{"formula": "ZnCdSSe", "sg": "P63mc", "case": "at the lattice parameters of MgZnSSe", "xc": "LDA", "calculated minimum direct energy gap [eV]": 1.074, "observed": "Cd0.5Zn0.5S0.5Se0.5 (wurtzite, P63mc): band gap = 2.45 eV (film, 300 K, optical transmission)"}
{"formula": "ZnGeP2", "sg": "Aem2", "xc": "GW (G0W0 from PBEsol)", "calculated minimum direct energy gap [eV]": 0.917, "observed": "ZnGeP2 (chalcopyrite, I-42d): smallest direct gap = 2.37 eV (298 K)"}
{"formula": "SrBaO4", "sg": "C2/m", "case": "at p = 12 GPa", "xc": "HSE06", "calculated minimum direct energy gap [eV]": 4.137, "orientationally averaged effective hole mass (harmonic average) [m_e]": 2.353}
{"formula": "ScYCs2Se4", "sg": "P-3m1", "xc": "r2SCAN", "calculated minimum direct energy gap [eV]": 2.471}